Compound	Space group	Case	Functional	Average volume per atom [A^3/atom]	observed
Te (tellurium)	No. 15	-	rev-vdW-DF2	36.6	Te (P3121): volume 33.94 Å³/atom (diffraction)
TaNb3As4Se4	C2	at 10 GPa	DFT-PBEsol	17.1	-
Al₂PtRh	No. 225	-	MACE-MPA-0 (machine-learned potential)	14.0	-
TaNb₁₁	No. 65	at 9 gigapascals	DFT-HSE06	17.1	-
Nb₂La₅O₁₂	No. 12	uniaxial [100] strain of +0.75%	MACE-MPA-0 (machine-learned potential)	15.8	-
BiPb₄SbBr₂	No. 65	-	SevenNet-l3i5 (machine-learned potential)	34.2	-
Hf2TiPd2Ni2Sb4	Pm	at 8 GPa	DFT-r2SCAN	18.0	-
GaZr₄Si	No. 97	at 3 gigapascals	r²SCAN+SOC	19.4	-
AuUSb₂	No. 129	biaxially strained by +2% in the (001) plane	SevenNet-0 (machine-learned potential)	24.2	-
Hg₂MgS₃	No. 9	-	DFT-PBEsol	24.4	-
MoFeB₂	No. 38	-	SevenNet-0 (machine-learned potential)	9.5	-
Ga₄AuPt₃Sr₂	No. 115	-	SevenNet-l3i5 (machine-learned potential)	20.8	-
GaCoRuTa	No. 216	biaxially strained by +2% in the (111) plane	DFT-r2SCAN	14.3	-
SnNi₃	No. 225	at 16 gigapascals	MACE-MPA-0 (machine-learned potential)	12.0	SnNi3 (Fm-3m) at ambient pressure: volume 13.37 Å³/atom (diffraction)
LaYAl2O6	Imm2	+0.8% uniaxial strain along [100]	DFT-r2SCAN	10.6	-
BaCuO2	Cmmm	+0.8% uniaxial strain along [010]	DFT-r2SCAN	15.3	-